{"formula": "LaYAl₂Se₆", "sg": "R32, #155", "xc": "DFT-PBEsol", "computed Eg [eV]": 0.66}
{"formula": "ordered In₀.₅Sc₀.₅N", "sg": "P3m1, #156", "case": "+1% (0001) biaxial strain", "xc": "GW (G0W0@PBE)", "computed Eg [eV]": 2.06}
{"formula": "InBN2", "sg": "P3m1", "xc": "PBE0@PBE", "computed Eg [eV]": 2.54}
{"formula": "Y₂Sc₃InSb₆", "sg": "Cm, #8", "xc": "DFT-PBE", "computed Eg [eV]": 0.00}
{"formula": "ordered Cd₀.₇₅Zn₀.₂₅Se", "sg": "P3m1, #156", "case": "shear strain of +3% between the [112̄0] and [11̄00] directions", "xc": "HSE06@PBE", "computed Eg [eV]": 1.30}
{"formula": "Mg₆S₅Se", "sg": "P3m1, #156", "xc": "PBE0@PBE", "computed Eg [eV]": 4.46}
{"formula": "InCu₇O₄", "sg": "C2/m, #12", "case": "+1% [001] uniaxial strain, lateral dimensions fixed", "xc": "HSE06+D4", "computed Eg [eV]": 1.39}
{"formula": "BaCd₂P₂", "sg": "P3̄m1, #164", "case": "-1.6% (0001) biaxial strain", "experimental value": "unstrained BaCd2P2 (P-3m1): band gap = 1.46 eV (powder, photoluminescence)", "xc": "HSE06@PBE", "computed Eg [eV]": 1.40}
{"formula": "Cr₂WMoN₄", "sg": "P3m1, #156", "case": "+0.8% (0001) biaxial strain", "xc": "DFT-PBE", "computed Eg [eV]": 0.00}
{"formula": "Zn6S3SeTe2", "sg": "P3m1", "xc": "HSE06@PBE", "computed Eg [eV]": 0.94}
{"formula": "Al₅GaAs₄Sb₂", "sg": "P1, #1", "case": "+1% (100) biaxial strain", "xc": "DFT-PBE", "computed Eg [eV]": 0.81}
{"formula": "BaCdPF", "sg": "P4/nmm", "xc": "DFT-r2SCAN", "computed Eg [eV]": 1.45}
{"formula": "Mg2Cd4S5Se", "sg": "P3m1", "xc": "HSE06@PBE", "computed Eg [eV]": 2.34}
{"formula": "MgCdZn2O4", "sg": "Pmm2", "case": "-3% biaxial strain in the (100) plane, other dimensions held", "xc": "DFT (LDA)", "computed Eg [eV]": 0.89}
{"formula": "ordered Mg₀.₂₅Zn₀.₇₅O", "sg": "P3m1, #156", "case": "-0.8% (0001) biaxial strain", "experimental value": "Mg0.25Zn0.75O (alloy, P63mc): band gap = 3.83 eV (film, optical absorption)", "xc": "GW (G0W0@PBEsol)", "computed Eg [eV]": 2.55}
{"formula": "3C-SiC", "sg": "F4̄3m, #216", "case": "shear strain of +2.4% between the [001] and [110] directions", "experimental value": "unstrained SiC (3C, F-43m): band gap = 2.4 eV (300 K)", "xc": "DFT-PBE", "computed Eg [eV]": 1.24}